Computed values

When Ag3InAl2Se6 [I-42d, no. 122] is calculated with HSE, the calculated smallest direct gap is 1.810 eV and the energy difference ΔE with respect to the I-4 ordered configuration is 0.976 meV/atom.

When GeI3 [R-3, no. 148] (+3% biaxial strain in the (10-10) plane) is calculated with evGW0@r²SCAN, the calculated smallest direct gap is 4.469 eV.

We ran mBJ on LiAgCrO4 [I-4, no. 82] and found that its calculated smallest direct gap is 1.987 eV.

We ran TPSS on cuprous hydride [P63mc, no. 186] (-2.4% biaxial strain in the (0001) plane) and found that its calculated smallest direct gap is 1.608 eV.

When HfTiS3Se [Cm, no. 8] (+1.8% shear strain between [001] and [010]) is calculated with HSE06+D3, the calculated smallest direct gap is 0.923 eV, the total energy per atom referenced to zero strain is 1.277 meV/atom and the shearing stress (τ) is 1.033 GPa.

When LiAgHgSiSe4 [Pc] is calculated with HSE, the calculated smallest direct gap is 1.789 eV.

We ran HSE on Rb2Li2ZrSe4 [C222, no. 21] (on the lattice of Rb2Li2ZrTe4) and found that its calculated smallest direct gap is 3.516 eV.

We ran optPBE-vdW on ilmenite-type MgGeO3 [R-3] (-1% uniaxial strain along [1-100]) and found that its calculated smallest direct gap is 3.863 eV. Measurements on unstrained MgGeO3 (Pbca) find an optical gap of 5.68 eV (polycrystal, 295 K, diffuse reflectance).